{"formula": "MgAl₂Cl₆", "sg": "R-3, rhombohedral", "xc": "DFT-r2SCAN", "calculated direct band gap [eV]": 4.47}
{"formula": "Ba₃Ir₄Ge₄", "sg": "I-43m, cubic", "xc": "DFT-r2SCAN", "E_f [eV atom⁻¹]": -0.6}
{"formula": "Nb₂S₃Cl₄", "sg": "P1, triclinic", "xc": "r2SCAN+rVV10", "net spin moment [μ_B/atom]": 0.0}
{"formula": "KAg₃O₂", "sg": "Fd-3m, cubic", "xc": "DFT-HSE06", "calculated band gap [eV]": 1.3}
{"formula": "DyScCuAg₃", "sg": "P4mm, tetragonal", "xc": "DFT-r2SCAN", "crystal density [g/cm^3]": 8.71, "E_compound − E_competing phases [meV atom⁻¹]": 42, "electronic density of states at the Fermi level N(EF) [per eV per atom]": 0.36}
{"formula": "KSnSb", "sg": "P6₃mc, hexagonal", "xc": "r2SCAN+rVV10", "crystal density [g/cm^3]": 4.31, "E_compound − E_competing phases [meV atom⁻¹]": -38, "crystal binding energy relative to isolated atoms [eV atom⁻¹]": 2.82}
{"formula": "La₃CuGeO₇", "sg": "P6₃, hexagonal", "xc": "DFT-r2SCAN", "volume [Å3/atom]": 14}
{"formula": "Ba2H3Br", "sg": "P-3m1", "xc": "DFT-r2SCAN", "crystal density [g/cm^3]": 4.53, "E_compound − E_competing phases [meV atom⁻¹]": -2, "crystal binding energy relative to isolated atoms [eV atom⁻¹]": 3.23}
{"formula": "Mg₂SnO₄", "sg": "P4₁22, tetragonal", "case": "temperature: 300, bands: hse06, carriers: electrons, doping: 19", "xc": "r2SCAN's bands fitted to HSE06's (with spin-orbit coupling)", "HSE06+SOC band gap of the bands used [eV]": 4.81}
{"formula": "LuYSb₂", "sg": "R-3m, rhombohedral", "xc": "DFT-r2SCAN", "crystal density [g/cm^3]": 7.27, "E_compound − E_competing phases [meV atom⁻¹]": 1, "crystal binding energy relative to isolated atoms [eV atom⁻¹]": 4.69, "electronic density of states at the Fermi level N(EF) [per eV per atom]": 0.11}
{"formula": "V₅Al₂H₃", "sg": "R-3m, rhombohedral", "xc": "DFT-r2SCAN", "crystal density [g/cm^3]": 5.07, "E_compound − E_competing phases [meV atom⁻¹]": 65, "crystal binding energy relative to isolated atoms [eV atom⁻¹]": 3.97, "electronic density of states at the Fermi level N(EF) [per eV per atom]": 0.53}
{"formula": "Cs3OCl", "sg": "P63/mmc", "xc": "r2SCAN+rVV10", "volume [Å3/atom]": 35, "experimental value": "Cs3OCl (Pnma): volume 34.30 Å³/atom (diffraction)"}
{"formula": "ZnV₂O₆", "sg": "P-1, triclinic", "xc": "DFT-HSE06", "calculated direct band gap [eV]": 3.86, "experimental value": "ZnV2O6 (C2/m): smallest direct gap 2.6 eV (powder, diffuse reflectance)"}
{"formula": "AsPS₃", "sg": "R3m, rhombohedral", "xc": "r2SCAN+rVV10 with independent particles and HSE06's gap, at long wavelengths", "long-wavelength birefringence in the independent-particle approximation": 0.890, "index of refraction n(λ → ∞) at the independent-particle level": 4.94}
{"formula": "Li₆NiZn₂Si₃", "sg": "I-4m2, tetragonal", "xc": "DFT-r2SCAN", "volume [Å3/atom]": 13}
{"formula": "K₃BN₂", "sg": "P4₂/mnm, tetragonal", "xc": "r2SCAN+rVV10", "net spin moment [μ_B/atom]": 0.0}
{"formula": "Ta3VRu2", "sg": "Cmmm", "xc": "r2SCAN+rVV10", "calculated band gap [eV]": 0.0}
{"formula": "Zr₂SnSb₃", "sg": "P-4m2, tetragonal", "xc": "DFT-PBEsol", "lowest principal resistivity ρ_min at room temperature (phonon scattering only) [uOhm cm]": 26.52, "ratio of the largest to the smallest principal resistivity": 4.55, "ρph(77 K) from Ziman's resistivity formula [uOhm cm]": 6.41, "relative temperature coefficient of the electron-phonon resistivity, d(ln ρ)/dT, at room temperature [% per K]": 0.35, "electron momentum relaxation time at room temperature (Drude model) [fs]": 12.1, "DFT-PBEsol intraband plasma frequency [eV]": 3.36}
{"formula": "K2FeGaTe4", "sg": "I-42m", "xc": "r2SCAN+rVV10", "largest site-resolved magnetic moment [Bohr magnetons]": 3.63, "saturation magnetization [T]": 0.00, "energy gain of the FM state over the most stable alternative spin configuration [meV per magnetic atom]": -40}
{"formula": "ZrSe₂", "sg": "Fd-3m, cubic", "xc": "DFT-r2SCAN", "crystal density [g/cm^3]": 5.17, "E_compound − E_competing phases [meV atom⁻¹]": 9, "crystal binding energy relative to isolated atoms [eV atom⁻¹]": 5.15, "experimental value": "ZrSe2 (P-3m1): cohesive energy 5.09 eV per atom (heats of formation); ZrSe2 (hexagonal, P-3m1): density 5.48 g/cm³"}
{"formula": "CsHgScSe₃", "sg": "Cmcm, orthorhombic", "xc": "r2SCAN+rVV10", "volume [Å3/atom]": 29}
{"formula": "Sr2AlSbO6", "sg": "P-3m1", "xc": "DFT-r2SCAN", "hole effective mass in the heaviest direction [m_e]": 3.54, "vertical energy spacing from the valence band edge to the next band below [eV]": 0.18, "minimum CB to CB+1 separation ΔE_min around the CBM [eV]": 0.62, "closest approach in energy of the top valence band to the next lower band around the VBM [eV]": 0.01, "energy of the lowest opposite-spin conduction state above the conduction band minimum [eV]": 0.00, "magnitude of the exchange splitting of the valence band edge [eV]": 0.00}
{"formula": "ScRhH", "sg": "P4/mmm", "xc": "isotropic Eliashberg theory in PBEsol", "superconducting critical temperature Tc from the isotropic Eliashberg equations [K]": 0.0}
{"formula": "Pd₂AgCd", "sg": "I4/mmm, tetragonal", "xc": "DFT-r2SCAN", "E_f [eV atom⁻¹]": -0.3}
{"formula": "KAu₂", "sg": "Fd-3m, cubic", "xc": "DFT-r2SCAN", "net spin moment [μ_B/atom]": 0.0}
{"formula": "PtCuBe2", "sg": "I4/mmm", "xc": "DFT-r2SCAN", "α²F-weighted log-average phonon energy from r2SCAN [meV]": 14.7, "defect-free London length λL with the r2SCAN functional [nm]": 33, "r2SCAN superconducting coherence length in the clean limit [nm]": 457, "r2SCAN superconducting gap anisotropy on the Fermi surface [%]": 46, "electron–phonon coupling constant times mean square phonon energy in r2SCAN [meV²]": 412}
{"formula": "MgH2", "sg": "R3", "xc": "DFT-r2SCAN", "net spin moment [μ_B/atom]": 0.0}
{"formula": "KGeBrCl₂", "sg": "Pna2₁, orthorhombic", "xc": "r2SCAN+rVV10", "calculated band gap [eV]": 2.5}
{"formula": "Ga2GeS5", "sg": "Imm2", "xc": "DFT-r2SCAN", "volume [Å3/atom]": 23}
{"formula": "GeTe", "sg": "I4mm", "xc": "DFT-HSE06", "calculated direct band gap [eV]": 0.77}
{"formula": "Sr2Ta2O7", "sg": "Cmc21", "xc": "the Bethe-Salpeter equation (on r2SCAN's bands)", "BSE binding energy of the lowest singlet exciton [eV]": 0.543, "energy separation from S1 to the first bright excitonic state [meV]": 533, "splitting between the lowest singlet and the first non-dark singlet [meV]": 272, "exciton singlet–triplet splitting [meV]": 22.2}
{"formula": "Zn₂NI", "sg": "I-42d, tetragonal", "xc": "DFT-r2SCAN", "E_f [eV atom⁻¹]": -0.3}